Simulation summary

lithium tin vanadium fluoride LiSnV$_{2}$F$_{9}$ (C2/c) by PBE+U => lattice constant a 7.726 Å, lattice constant b 12.74 Å, lattice constant c 7.415 Å, β of the conventional cell 94.80 °
wurtzite-derived ZnSiN$_{2}$ by GGA-PBEsol => lattice constant a 5.240 Å, lattice constant b 6.241 Å, lattice constant c 5.029 Å, density 4.906 g/cm³, mean distance to the nearest neighbour 1.815 Å [experimental value: a = 5.246, b = 6.28, c = 5.022 Å (powder XRD, on the paper's own axes)]